formula, symmetry, case, measured, method, calculated smallest direct gap [eV]
(100) orthorhombic Cs1 O2 Rb1 surface, Imm2, 8.4 Å film, -, PBEsol, 0.985
(100) orthorhombic Ag1 Br2 Cl3 Li1 Na3 surface, Imm2, 4.0 Å film, -, HSE06, 5.126
rhombohedral Sb1 Sc1 Se2 Te1, R3m, -, -, LDA (VWN), 0.613
Ge2 H1 Sn2, -, "ultrathin sheet, with Br for the outermost H", -, HSE06, 0.272
wurtzite ZnO, P63mc, -, band gap 3.4 eV (298 K), LDA+U, 1.356
rhombohedral gallium(II) sulfide (GaS), R-3m, -, "GaS (3-layer polytype, R-3m): band gap 2.55 eV (film, room-temperature photoluminescence)", HSE06@PBE, 2.484
rhombohedral Mg1 S2 Zn1, R3m, -, -, PBEsol, 2.367
(010) orthorhombic Al2 As1 Ga1 Sb2 surface, Imm2, 19.1 Å film, -, PBE0@PBE, 1.962
6R-lead diiodide, R-3m, "ultrathin sheet, 3 layers", "PbI2 (P63mc): optical gap 2.58 eV (nanostructure, 3 layers, 3 nm, 4 K, exciton photoluminescence peak wavelength)", revPBE+D3(BJ), 2.441
Bi2S3, R-3m, -, Bi2S3 (Pnma): smallest direct gap 1.7 eV (electrodeposited film), r2SCAN+rVV10, 0.968
Al1 N2 Sc1, -, "slab cut parallel to the (11-20) plane, about 9 Å thick ({110} on the underlying cubic axes), with In for the outermost Al", -, PBEsol, 0.594
HfSSe, P-3m1, "sheet, 2 layers", -, PBE0@PBE, 3.214
orthorhombic Cl4 N4 Sn1 Ti1 Zr2, Fmm2, -, -, HSE06, 2.377
monoclinic Ge4 S1 Se1 Te2, Pm, -, -, HSE06@PBE, 1.033
rhombohedral aluminium oxide (Al2O3), R3m, "(11-20) surface plane, 6.0 Å film", bulk Al2O3 (R-3c): band gap 8.8 eV, LDA, 4.031
orthorhombic Al1 Ga2 P3, Imm2, -, -, PBEsol, 1.865
(110) B1 lead(II) selenide surface, -, 17.5 Å film, "bulk PbSe (rocksalt, Fm-3m): smallest direct gap 0.29 eV (300 K)", PBE, 0.681
β-TaNO, P21/c, -, "smallest direct gap 2.67 eV (powder, optical)", PBE0@PBE, 4.197
NaNO2, Imm2, "(110) surface, 15.2 Å film", "bulk NaNO2 (Imm2): optical gap 3.14 eV (single crystal, 298 K, approximate, optical absorption edge)", HSE06@PBE, 4.416
trigonal Br6 Pb1 Zr1, P312, "ultrathin sheet, 3 layers", -, HSE06@PBE, 3.938
(11-20) rhombohedral Bi1 Li2 Nb1 O6 surface, R-3, 7.7 Å film, -, HSE06@PBE, 2.654
alpha-lead monoxide, -, "ultrathin sheet, 2 layers", "bulk PbO (P4/nmm): smallest direct gap 2.84 eV (300 K, optical absorption)", PW91, 2.282
orthorhombic Mo1 S4 W1, Pmma, -, "Mo1 S4 W1 (alloy, P63/mmc): smallest direct gap 1.85 eV (photoluminescence)", LDA (VWN), 1.387
(11-20) rhombohedral Al2 As5 Ga1 In2 surface, R3m, 8.3 Å film, -, LDA, 1.311
(110) tetragonal Cl3 K2 Na1 surface, I4/mmm, 12.4 Å film, -, HSE06@PBE, 6.080
orthorhombic antimony(III) selenide, -, -, "smallest direct gap 1.17 eV (orthorhombic, 298 K)", LDA, 0.754
monoclinic Mo2 S3 Se1, C2/m, "ultrathin sheet, 2 layers", -, LDA, 1.449
rhombohedral barium carbonate (BaCO3), R3m, "(11-20) surface plane, 8.1 Å film", -, HSE06@PBE, 5.551
(11-20) hexagonal lanthanum(III) oxide surface, -, 3.9 Å film, "La2O3 (C-form, Ia-3): optical gap 5.6 eV (film, onset of strong absorption, UV absorption edge)", HSE06@PBE, 4.417
(110) zinc-blende tin carbide surface, -, "3.6 Å film, hydrogen-capped", -, HSE06@PBE, 4.152
(010) orthorhombic Al1 In2 P2 Sb1 surface, Imm2, 8.6 Å film, -, PBE, 0.623
CaCl2-type CaBr2, Pnnm, "(001) surface, 6.5 Å film", -, HSE06, 5.246